Calculated properties

Crystal, Symmetry, Method, Bulk modulus B0 [GPa], experiment
Sn5Si3, "P-43m, No. 215", PBE, 49, -
Rb2PtCl3Br3, "R3m, No. 160", PET-OMAD-S (machine-learned potential), 15, -
CaZnCu4, "P-6m2, No. 187", MACE-MPA-0 (machine-learned potential), 78, -
YScTa2O8, P2, MACE-MPA-0 (machine-learned potential), 145, -
Pd5Pt3Se8, "P1, No. 1", PET-OMat-S (machine-learned potential), 104, -
In2GaAl2As5, "Cm, No. 8", PET-MAD-S 1.6 (machine-learned potential), 62, -
Ge5C3, "P-43m, No. 215", PBE, 124, -
CuAu-ordered Ga2AsP, -, PBEsol+D3, 82, -
BiSbSe2Te, "P2/m, No. 10", PET-MAD-S 1.6+D3(BJ) (machine-learned potential), 35, "BiSbSe2Te (alloy, R-3m): bulk modulus 46.5 GPa (high-pressure X-ray diffraction)"
ScInSiGeO7, P1, MACE-MPA-0 (machine-learned potential), 139, -
Mn3FeCo4P4, Pm, SevenNet-l3i5 (machine-learned potential), 142, -
CdCoO2, "R-3m, No. 166", PBEsol, 174, -
Cd4Te3Se, "P-43m, No. 215", LDA, 49, -
Rb4MoSeS3, "R3m, No. 160", PET-OMat-S (machine-learned potential), 13, -
Cs5RbCl6, "P-3m1, No. 164", PBEsol, 15, -
HfGeSi2O8, "Pmmm, No. 47", MACE-MPA-0 (machine-learned potential), 230, -
ZnCd3Se4, "I-42m, No. 121", r²SCAN+D4, 28, -
Y4TaSbNb2O16, C2, SevenNet-0 (machine-learned potential), 138, -
Mn3FeTe4, "P-3m1, No. 164", SevenNet-0 (machine-learned potential), 48, -
AlNbO4, Pnc2, PBEsol, 200, -
Al5PAs4, "R3m, No. 160", PET-MAD-S 1.6 (machine-learned potential), 70, -
PtPdNi2SiGe3, "Pm, No. 6", PET-OMat-S (machine-learned potential), 136, -
Sc2AlInN4, "Cm, No. 8", PBE, 193, -
Y3Al2InN6, P3m1, SevenNet-0 (machine-learned potential), 117, -
L12 PdAu3, "Pm-3m, No. 221", r²SCAN+rVV10, 173, -
Ba2SrSn3O9, "P-3m1, No. 164", rigid-ion Morse (force field), 154, -
NbW2Mo2, "Fmmm, No. 69", MACE-MPA-0 (machine-learned potential), 311, -
Co, "Im-3m, No. 229", MEAM (force field), 197, "Co (hexagonal, P63/mmc): bulk modulus 190.4 GPa (single crystal, 298 K, Reuss value from single-crystal elastic constants)"
rocksalt GaAs, "Fm-3m, No. 225", PBE, 71, "GaAs (F-43m): bulk modulus 75.4 GPa (single crystal, 298 K, from single-crystal elastic constants)"
ZrTi3Co4Sb4, "P-43m, No. 215", PBEsol, 155, -
In4Al3GaP4As4, "P1, No. 1", PET-OMat-S (machine-learned potential), 62, -
HfZr3CN3, "Amm2, No. 38", PET-MAD-S 1.6 (machine-learned potential), 216, -